DFT results

| Compound | Space group | System | experiment | Functional | Remark | Result |
|---|---|---|---|---|---|---|
| magnesium silver aluminum selenide (Mg$_2$AgAlSe$_4$) | I$\bar{4}$2m | - | - | HSE06 | - | a-axis lattice constant 5.994 Å; unit-cell parameter c 11.36 Å; density ρ 4.064 g/cm^3; average distance from each atom to its closest neighbor 2.473 Å; minimum nearest-neighbour distance 2.392 Å |
| strontium aluminum arsenide (SrAl$_2$As$_2$) | R$\bar{3}$m | - | - | HSE06 | - | calculated widest gap in the density of states around E$_F$ 0.630 eV; calculated gap between the highest occupied and lowest unoccupied levels 0.630 eV |
| monoclinic InVO4 | C2/m | Ir substituting for V (site 1 of 2), 1 in 4 | - | LDA | doubtful | calculated widest gap in the density of states around E$_F$ 0.715 eV |
| Ca$_2$Mg$_3$La intermetallic | P4/mmm | substitutional Sr impurity at the La site, 1/4 substitution | - | r2SCAN+SOC | - | substitution energy E$_{sub}$ 0.16 eV |
| TiNi$_2$Cu intermetallic | P4/mmm | (110) face, 10.7 Å slab | - | HSE06 | - | calculated E$_{gap}$ 0.00 eV |
| PtCu$_3$ intermetallic | Pm$\bar{3}$m | substitutional Hf impurity at the Cu site, 1/24 substitution | - | r²SCAN | - | substitution energy E$_{sub}$ -1.87 eV |
| Cd$_4$HgSeTe$_4$ | Cm | substitutional Zn impurity at the Cd site (site 4 of 4), 1/12 substitution | - | PBE0-1/3 | - | calculated widest gap in the density of states around E$_F$ 1.956 eV; calculated gap between the highest occupied and lowest unoccupied levels 1.956 eV |
| CsRbBr$_2$F$_2$ | I4mm | - | - | mBEEF | - | calculated widest gap in the density of states around E$_F$ 3.156 eV; calculated gap between the highest occupied and lowest unoccupied levels 3.156 eV |
| In$_4$GaTe$_4$Se | Imm2 | - | - | PBEsol | - | density of states N(E) averaged over approximately E$_F$ ± 0.4 eV 0.428 states/eV per atom |
| BaInSb | Pnma | - | - | AM05 | - | calculated gap between the highest occupied and lowest unoccupied levels 0.000 eV |
| RhAg$_2$In intermetallic | P4/mmm | - | - | vdW-DF | - | density of states N(E) averaged over approximately E$_F$ ± 0.4 eV 0.286 states/eV per atom |
| barium copper oxide (BaCu$_2$O$_4$) | I4$_1$/a | neutral O vacancy, 28-atom supercell | - | r²SCAN | - | avg. 1NN radial relaxation around the defect (+ outward, − inward) 0.152 Å; maximum host-atom displacement 0.904 Å |
| Ta3V2C5 | I4/mmm | - | - | PBEsol | without LO-TO splitting | maximum zone-center phonon frequency (no LO-TO splitting) 772 cm^-1 |
| barium magnesium copper arsenide (Ba$_2$MgCu$_3$As$_4$) | P$\bar{4}$m2 | neutral Cu vacancy (4-fold site), 30-atom supercell | - | r²SCAN | - | avg. 1NN radial relaxation around the defect (+ outward, − inward) 0.129 Å; maximum host-atom displacement 0.137 Å |
| HfAu$_2$Al intermetallic | Fm$\bar{3}$m | substitutional Zn impurity at the Au site, 1/16 substitution | - | vdW-DF2 | doubtful | substitution energy E$_{sub}$ 0.89 eV |
| Ni2AuSn4 | R-3m | Zn substituting for Ni, 1 in 8 | - | HSE06 | doubtful | substitution energy E$_{sub}$ 1.17 eV |
| Sr$_2$CN$_2$ClBr | Cm | substitutional Ga impurity at the C site, 25% Ga substitution | - | r2SCAN+D4 | - | net μ$_{spin}$ per cell 1 μB; largest local spin magnetic moment μ$_{spin}$ 0.482 μB |
| Rb$_2$PdBr$_2$ClI | Amm2 | - | - | PBEsol | - | Voigt–Reuss–Hill shear modulus 6.49 GPa; Hill-averaged Young's modulus 16.30 GPa; highest phonon frequency at q = 0 for the cell used in the calculation 283.7 cm^-1; alloy formation enthalpy from the Amm2 parent compounds Rb$_2$PdCl$_3$I and Rb$_2$PdBr$_3$I 0.887 meV/atom; ν (Hill average) 0.255; polycrystalline P-wave velocity 2.261 km/s |
| LaPdGeP | P4/nmm | neutral La vacancy, 32-atom supercell | - | rMS-RPBEl | - | density of states N(E) averaged over approximately E$_F$ ± 0.4 eV 0.502 states/eV per atom |
| Cu2V2O7 | Fdd2 | (010) surface, 10.2 Å film | bulk Cu2V2O7 (Fdd2): band gap = 2.13 eV (powder, diffuse reflectance) | r2SCAN+D3(BJ) | not the ground state | calculated E$_{gap}$ 0.67 eV |
| Pb7Se4Te3 | Cm | P substituting for Se (site 2 of 4), 1 in 12 | - | PBEsol | doubtful | substitution energy E$_{sub}$ 1.74 eV |
| Ni$_5$SiAs | P4/mmm | substitutional Ge impurity at the As site, 1/4 substitution | - | rVV10 | - | density of states N(E) averaged over approximately E$_F$ ± 0.4 eV 0.480 states/eV per atom |
| YAgSe2 | P-3m1 | (10-10) surface, 13.9 Å film | - | HSE06 | - | calculated E$_{gap}$ 1.83 eV |
| tantalum aluminum germanide (Ta$_4$AlGe) | I422 | (100) face, 6.2 Å slab | - | HSE06 | - | density of states N(E) averaged over approximately E$_F$ ± 0.2 eV 0.836 states/eV per atom |
| cadmium mercury sulfide (Cd$_2$HgS$_3$) | P1 | substitutional Bi impurity at the Cd site (site 2 of 3), 1/12 substitution | - | LDA | doubtful: it includes the strain energy of another functional's geometry | substitution energy E$_{sub}$ 2.07 eV |
| TaPd$_2$ intermetallic | Immm | substitutional Mn impurity at the Pd site, 1/18 substitution | - | r2SCAN+rVV10 | - | substitution energy E$_{sub}$ 0.87 eV |
| Ga$_5$Al$_2$P$_3$Sb$_4$ | Cm | substitutional Ge impurity at the Ga site (site 3 of 5), 1/15 substitution | - | HSEsol | doubtful | net μ$_{spin}$ per cell 0.500 μB; largest local spin magnetic moment μ$_{spin}$ 0.022 μB |
| Co$_2$Pt intermetallic | I4$_1$/amd | (001) face, 5.5 Å slab | - | PET-OMat-S (machine-learned potential) | - | surface energy σ 1.98 J m-2 |
| GdGa$_2$ intermetallic | P6/mmm | (11$\bar{2}$0) face, 4.2 Å slab | - | HSE06 | doubtful: it includes the strain energy of another functional's geometry | surface energy σ 1.34 J m-2 |
| scandium bismuth telluride (Sc$_2$BiTe) | R3m | neutral Bi-on-Sc antisite (site 2 of 2), 28-atom cell, chemical potentials of the pure elements | - | HSE06 | doubtful: it includes the strain energy of another functional's geometry | defect formation enthalpy ΔH$_f$ 3.18 eV |
| MgYAl4 | P-3m1 | - | - | r²SCAN | - | a-axis lattice constant 5.518 Å; unit-cell parameter c 8.748 Å |
| Rb2PdSSe | Cmc21 | (100) surface, 7.4 Å film | - | r²SCAN | - | conduction band minimum below the vacuum level 1.99 eV |